* Ag4GeSb3 (space group Pm-3m): vdW-DF-C09 density of states within about 0.4 eV of the Fermi level 0.492 states/eV per atom
* SrZrO3 (strontium zirconate) (space group C2/c, #15), (001) face, 5.5 Å film: r²SCAN ionization potential 6.1 eV
* Pt2PdIn4, (10-11) film, about 7 Å thick (on the ordered crystal's own axes), with Al for the outermost In: GGA-PBEsol (remark: doubtful) density of states within about 0.2 eV of the Fermi level 0.365 states/eV per atom
* (110)-oriented Pd8Si2P surface (space group C2/m, #12), 11.6 Å film: HSEsol calculated band gap 0.0 eV
* Al5PAsSb3 (space group R3m, #160), point defect Zn_Al (next to 3 P and 1 Sb), 1 in 20: rMS-RPBEl (remark: doubtful: it includes the strain energy of another functional's geometry) substitution energy 0.8 eV
* LaAuS2 (space group Pbcm, #57), point defect Cl_S (5-fold site), 1 in 16: MACE-MPA-0 (machine-learned potential) substitution energy -0.6 eV
* PdWP2 (space group P63/mmc, #194), point defect Se_P, 1 in 16: GGA-PBEsol density of states within about 0.4 eV of the Fermi level 0.293 states/eV per atom
* HfZrGe2O8 (space group Pm, #6), neutral point defect V_O (site 6 of 8), 24-atom cell: HSE calculated widest gap near the Fermi level 3.043 eV, calculated gap between filled and empty levels 3.043 eV
* Mg2La2Bi2O (space group I4/mmm): r²SCAN volume 25 Å³ per atom
* Ag2CdSnTe2SSe (space group P1, #1): HSE median energy of the optical transitions 4.945 eV, energy of mixing from Ag2CdSnS3Se and Ag2CdSnTe3Se in the Cm structure 7.674 meV/atom
* Sr9In3O2 (space group P-3m1), neutral In interstitial, 28-atom cell: vdW-DF3-opt1 density of states within about 0.4 eV of the Fermi level 0.872 states/eV per atom
* Pd3Te8 (space group R-3), Pt substituting for Pd, 1 in 9: WC density of states within about 0.4 eV of the Fermi level 0.521 states/eV per atom
* Bi2O2S (bismuth oxysulfide) (space group Pnnm, #58), (100) face, 5.7 Å film: r²SCAN surface energy 0.6 J/m²
* (100)-oriented IrNi surface (space group I41/amd, #141), 3.6 Å film: GGA-PBEsol work function 5.4 eV
* TaRh6Pt5 (space group Cmmm, #65), point defect Ag_Pt (site 2 of 3), 1 in 15: r²SCAN substitution energy 1.4 eV
* MoTe2 (molybdenum ditelluride), sheet: GGA-PBEsol electron affinity 3.7 eV
* Sc3Ni4Ge2Si2 (space group Immm), neutral Si-on-Ge antisite, 33-atom cell: r²SCAN density of states within about 0.4 eV of the Fermi level 0.480 states/eV per atom
* Cd4HgS3Se2 (space group R3m): HLE16 mean electron mass 0.21 electron masses
* LiGaAs2O7 (space group C2, #5): r²SCAN lattice constant a 6.657 Å, lattice constant b 8.191 Å, lattice constant c 4.703 Å [lab value: a = 6.638, b = 8.181, c = 4.696 Å (single crystal, 293 K, single-crystal X-ray diffraction, on the paper's own axes)]
* BaCaZn, (110) film, about 11 Å thick: r²SCAN density of states within about 0.2 eV of the Fermi level 0.952 states/eV per atom
* TiRuPtAl (space group P4mm, #99), point defect Sc_Ti, 1 in 8: HSE density of states within about 0.4 eV of the Fermi level 0.257 states/eV per atom
* H6Cu3NiO6Cl2 (space group R-3m, #166), neutral point defect V_O, 36-atom cell: GW (G0W0 from r2SCAN) (remark: doubtful) calculated widest gap near the Fermi level 1.786 eV, calculated gap between filled and empty levels 1.786 eV
* (11-20)-oriented Na6AsBi surface (space group P-6m2, #187), 5.2 Å film: r²SCAN calculated smallest direct gap 0.522 eV
* TaNi2Te3 (space group P21/m), sheet, 1 layer: HISS calculated band gap 0.0 eV
* TiSiSb, (100) film, about 9 Å thick (on the ordered crystal's own axes), with Zr for the outermost Ti: HSE density of states within about 0.2 eV of the Fermi level 0.506 states/eV per atom
* TiOCl (titanium(III) oxychloride) (space group Pmmn, #59): r2SCAN+D3(BJ) lattice constant a 3.245 Å, lattice constant b 3.989 Å, lattice constant c 7.424 Å, density 3.432 g/cm³, mean distance to the nearest neighbour 2.133 Å, mean spacing of the layers 7.424 Å [lab value: a = 3.365 Å (short in-plane axis, on the paper's own axes), density = 3.14 g/cm³ (FeOCl type, 293 K, pycnometry)]
* tiemannite (mercury selenide), point defect Cu_Hg, 1 in 16: r²SCAN lattice constant a 6.136 Å, mean distance from the doped site to its 4 nearest neighbours 2.406 Å, change in volume per atom -2.679 %
* Hf3ZrS4Se4 (space group P2/m, #10), neutral point defect V_Se (next to 1 Hf and 2 Zr), 24-atom cell: GGA-PBEsol (remark: doubtful: the moment doesn't fit the electron count, so bands are partly filled on this k-mesh) net spin moment of the cell 1.733 μB, largest spin moment on one atom 0.588 μB
* (110)-oriented TiNbV surface (space group P4/nmm, #129), 6.7 Å film: SCAN+rVV10 (remark: doubtful: it includes the strain energy of another functional's geometry) surface energy 2.4 J/m²
* AuCuIn2Sn4 (space group P3m1, #156), neutral point defect Cu_Sn (next to 3 Au and 3 In), 32-atom cell, from the pure elements: SevenNet-0 (machine-learned potential) defect formation energy 0.6 eV
* AgGaP2S6 (space group C2, #5), sheet, 1 layer: HSE06+D3 mean electron mass 0.47 electron masses
* (001)-oriented V2Ni3 surface (space group Cmcm, #63), 8.2 Å film: PBEsol+DMFT largest lasting moment of a d shell in the paramagnet 1.218 μB, largest instantaneous moment of a d shell 2.314 μB, mass enhancement of the quasiparticles 1.809